PtAg3 (space group I4/mmm) by PET-OMat-S (machine-learned potential) → bulk modulus 119 GPa
Zr2WTi2C5 (space group R-3m), R-3m ordering, 25% unlike pairs by HSE06 → density of states within about 0.4 eV of the Fermi energy 0.174 states/eV per atom
HfWTi2Si4 (space group Pmm2), at 12 GPa by r2SCAN → calculated bandgap 0.00 eV
HfZr3STe7 (space group P3m1), at 6 GPa by rev-vdW-DF2 → density of states within about 0.4 eV of the Fermi energy 0.364 states/eV per atom
MoWGe4 (space group Cmmm), at 4 GPa by PBEsol → density of states within about 0.2 eV of the Fermi energy 0.251 states/eV per atom
kesterite Cu2ZnGeTe4 by HSE06 (remark: doubtful: it includes the strain energy of another functional's geometry) → heat of formation -0.31 eV atom⁻¹
Ca3SO6 (space group R-3) by r2SCAN → bulk modulus 142 GPa
GaSc3N3As (space group P3m1), in the GaIn3N3As lattice by TASK (remark: doubtful: the gap is so narrow that the bands may be crossed or inverted) → calculated Eg (direct) 0.051 eV
C6H6Br2N2O (space group P-1), on the lattice of C6H6I2N2O by rVV10 (remark: doubtful) → effective mass of electrons 3.86 m₀
Ba2SrO3 (space group C2/m), ordered C2/m structure by PBEsol → average volume per atom 19.4 Å³ per atom
CO2 (space group Pbcn), at 2 GPa by HSE06+D3 → average volume per atom 13.1 Å³ per atom; vs experiment: CO2 (Pa-3) at ambient pressure: volume = 14.82 Å³/atom (150 K, diffraction)
MgGa2SiAs4 (space group Aem2) by LDA (remark: doubtful: it includes the strain energy of another functional's geometry) → heat of formation -0.27 eV atom⁻¹
CuMnO2 (space group P-1), +1% [100] uniaxial strain by HSE06 → maximum site-projected spin moment 3.774 Bohr magnetons, strain energy per atom 0.769 meV/atom, axial stress under uniaxial loading (tensile positive) 2.486 GPa; vs experiment: unstrained CuMnO2 (triclinic, magnetically ordered, P-1): ordered moment = 3.05 μB (powder, for Mn, earlier neutron diffraction)
Rb2GeBr2I2 (space group I4/mmm), (001) in-plane biaxial strain of +1% by r2SCAN → calculated bandgap 1.43 eV
YCu2AlGa (space group I4mm), at 20 GPa by vdW-DF2 → density of states within about 0.2 eV of the Fermi energy 0.499 states/eV per atom
CoPd2Ni2 (space group I4mm) by MS-PBEl → calculated bandgap 0.00 eV
MoSiO2 (space group P3m1) by r2SCAN+rVV10 → reflectivity at 589 nm 77.30 %, n(589 nm) 1.108, optical constant k at λ = 589 nm 3.884, n(193 nm) 1.933, optical constant k at λ = 193 nm 1.336
BeHg2SSe2 (space group Imm2) by sX-LDA → calculated bandgap 0.63 eV
ScPt2Ga7 (space group I4/mmm), (110) in-plane biaxial strain of +1.2% by PBEsol → calculated bandgap 0.00 eV
grattarolaite (Fe3PO7) (space group R3m) by r2SCAN (remark: not the ground state) → ρ_calc 3.999 g cm⁻³, average nearest-neighbour interatomic distance 1.737 Å, a 8.042 Å, c 6.905 Å, Fe-site bond length averaged over the 5 nearest neighbours 1.977 Å; vs experiment: density = 4.06 g/cm³ (single crystal, 298 K, X-ray diffraction), a = 8.006, c = 6.863 Å (rhombohedral, hexagonal setting, 300 K, powder X-ray diffraction)
TiNbAlC (space group P63mc) by WC → density of states within about 0.4 eV of the Fermi energy 0.354 states/eV per atom
Cu2Al5 (space group I4/mmm), (100) in-plane biaxial strain of -1.5% by EAM (force field) → strain energy per atom 4.460 meV/atom, average of the two in-plane principal stresses (tension taken as positive) -3.289 GPa
Ta7Pd6 (space group R-3m) by HSE06 → density of states within about 0.4 eV of the Fermi energy 0.662 states/eV per atom
La2PdPtGe2N2 (space group P-4m2), -1.6% [110] uniaxial strain by r2SCAN → density of states within about 0.2 eV of the Fermi energy 0.387 states/eV per atom, strain energy per atom 1.679 meV/atom, axial stress under uniaxial loading (tensile positive) -2.077 GPa
Zr5TaSiC3 (space group P3m1) by LDA → heat of formation -0.58 eV atom⁻¹
Sc3Co2Zn (space group P4/mmm), magnetic ordering: ferromagnetic by HSE06 → net magnetic moment μ 0.12 μ_B/atom
CsAgPdSe2 (space group Imm2) by r2SCAN (remark: doubtful: the gap is so narrow that the bands may be inverted) → hole conductivity effective mass (directional harmonic mean) 0.723 m₀
C4H20B4F2N2O6 (space group P-1), at 3 GPa by HSE06+D3(BJ) (remark: doubtful) → effective mass of electrons 3.33 m₀
Li8ZrSnO8 (space group Amm2) by MACE-MPA-0 (machine-learned potential) (remark: without LO-TO splitting) → highest-frequency Γ mode without LO–TO splitting 676 1/cm
PtAu2Ni4 (space group Cmmm) by PBEsol → heat of formation 0.07 eV atom⁻¹
Ge3SnC4 (space group Pm) by PBEsol → heat of formation 0.84 eV atom⁻¹
Mn3Ir (space group I4/mmm), +2.4% (001) biaxial strain, out-of-plane dimension fixed by r2SCAN → density of states within about 0.2 eV of the Fermi energy 1.066 states/eV per atom, spin polarisation in the vicinity of the Fermi level 26.92 %, maximum site-projected spin moment 2.970 Bohr magnetons; vs experiment: unstrained Mn3Ir (L12 (AuCu3 type), Pm-3m): ordered moment = 2.6 μB (for Mn)